Simulation summary

Zn₂TeO₅ [No. 63] by evGW0 from r²SCAN -> minimum direct band gap (evGW0) 4.09 eV
titanium oxide Ti₈O₁₃ [No. 148] by evGW0 from r²SCAN -> minimum direct band gap (evGW0) 0.64 eV
C5H8S2 [P21/c] by evGW0 from r²SCAN -> minimum direct band gap (evGW0) 6.83 eV
gallium aluminum nitride Ga₂AlN₃ [No. 44] by evGW0 from r²SCAN -> minimum direct band gap (evGW0) 4.37 eV [measured: Ga2AlN3 (alloy, P63mc): band gap 4.09 eV (film, photoluminescence peak)]
potassium lithium arsenide KLi₂As [No. 59] by evGW0 from r²SCAN -> minimum direct band gap (evGW0) 2.04 eV
C₆H₈N₁₀ [No. 14] by evGW0 from r²SCAN -> minimum direct band gap (evGW0) 5.70 eV
barium titanium nitride BaTiN₂ [No. 129] by evGW0 from r²SCAN -> minimum direct band gap (evGW0) 2.17 eV
cesium silver aluminum fluoride Cs₂AgAlF₆ [No. 225] by evGW0 from r²SCAN -> minimum direct band gap (evGW0) 8.12 eV